First-principles data

Compound & Symmetry & System & Functional & Remark & Result & lab value \\
\hline
Na2FeH4 (sodium iron hydride) & I4/mmm & - & optB86b-vdW & doubtful & largest local magnetic moment (spin contribution) 1.132 μB & - \\
FeNiHf2O6 (iron nickel hafnium oxide) & R3 & - & DFT-HSE06 & - & largest local magnetic moment (spin contribution) 3.691 μB & - \\
GdCo2Ge2 (gadolinium cobalt germanide) & I4/mmm & sheared by +3% between the [001] and [100] axes & DFT-r2SCAN & doubtful: the result may have an error that comes from the set-up or the analysis & largest local magnetic moment (spin contribution) 7.154 μB & - \\
Ba6Ni5O15 & R32 & at 3 GPa & BEEF-vdW & - & largest local magnetic moment (spin contribution) 1.490 μB & - \\
double perovskite FeNbO6Sr2 & I4/m & - & r²SCAN+rVV10 & not the ground state & largest local magnetic moment (spin contribution) 4.126 μB & - \\
CaMnSb2 (calcium manganese antimonide) & P4/nmm & - & DFT-PBEsol & - & largest local magnetic moment (spin contribution) 3.440 μB & - \\
ClFeO & P2/c & lattice fixed to that of FeOBr & DFT-HSE06 & - & largest local magnetic moment (spin contribution) 4.131 μB & - \\
MnCl2 (manganese chloride) & P4/nbm & - & optB88-vdW & - & largest local magnetic moment (spin contribution) 4.413 μB & - \\
BaTaCoO6 (barium tantalum cobalt oxide) & P312 & - & DFT (LDA) & - & largest local magnetic moment (spin contribution) 1.251 μB & - \\
FeCoC (iron cobalt carbide) & P2/m & udud magnetic order & DFT-PBEsol & - & largest local magnetic moment (spin contribution) 1.099 μB; total energy with respect to the ferromagnetically initialised state 59.31 meV per Fe atom; DOS near E_F (about ±0.4 eV) 1.124 states/eV per atom & - \\
NaCuMnSe2 (sodium copper manganese selenide) & Cm & (001) biaxial strain, ε = +1.6% & DFT-PBEsol & - & largest local magnetic moment (spin contribution) 3.850 μB; strain energy 2.985 meV per atom; direction-averaged in-plane stress σ_ip (positive for tension) 1.525 GPa & - \\
MnSe & P-3m1 & -2% biaxial strain in the (0001) plane & LDA+U & - & largest local magnetic moment (spin contribution) 4.276 μB & - \\
Co2O4PdSi & Fmm2 & - & DFT-HSE06 & - & largest local magnetic moment (spin contribution) 2.631 μB & - \\
CrAl5 intermetallic & P-62m & - & HSEsol & - & largest local magnetic moment (spin contribution) 3.162 μB & - \\
spinel CoFe2O4 & Fd-3m & at 6 GPa & DFT-r2SCAN & - & largest local magnetic moment (spin contribution) 4.127 μB & - \\
KRbU2O6 (potassium rubidium uranium oxide) & Fm-3m & +3% uniaxial deformation along [111] & PBEsol+SOC & - & largest local magnetic moment (spin contribution) 0.825 μB; maximum absolute site-resolved orbital moment m_orb 0.994 μB & - \\
Co2Cu4Al intermetallic & C2/m & - & DFT-PBEsol & doubtful & largest local magnetic moment (spin contribution) 0.876 μB & - \\
V4ZrS10 (vanadium zirconium sulfide) & P-3m1 & - & DFT-HSE06 & - & largest local magnetic moment (spin contribution) 1.246 μB & - \\
UIn & P4/mmm & - & DFT (LDA) & doubtful & largest local magnetic moment (spin contribution) 1.171 μB & - \\
BaCu2EuF2Se2 & P4mm & (001) biaxial strain, ε = -2% & DFT-HSE06 & - & largest local magnetic moment (spin contribution) 6.714 μB & - \\
AgCl6MnSnTl & R3 & - & WC & - & largest local magnetic moment (spin contribution) 4.401 μB & - \\
LiCrTe2 (lithium chromium telluride) & P-3m1 & - & PBEsol+SOC & - & largest local magnetic moment (spin contribution) 3.027 μB; maximum absolute site-resolved orbital moment m_orb 0.039 μB & ordered moment = 2.36 μB (for Cr, 4 K, neutron powder diffraction) \\
MnTiF6 (manganese titanium fluoride) & R-3 & - & DFT-HSE06 & - & largest local magnetic moment (spin contribution) 4.476 μB & - \\
CdCrO10Si4 & P4/ncc & lattice fixed to that of MgCrSi4O10 & DFT-PBEsol & - & largest local magnetic moment (spin contribution) 3.041 μB & - \\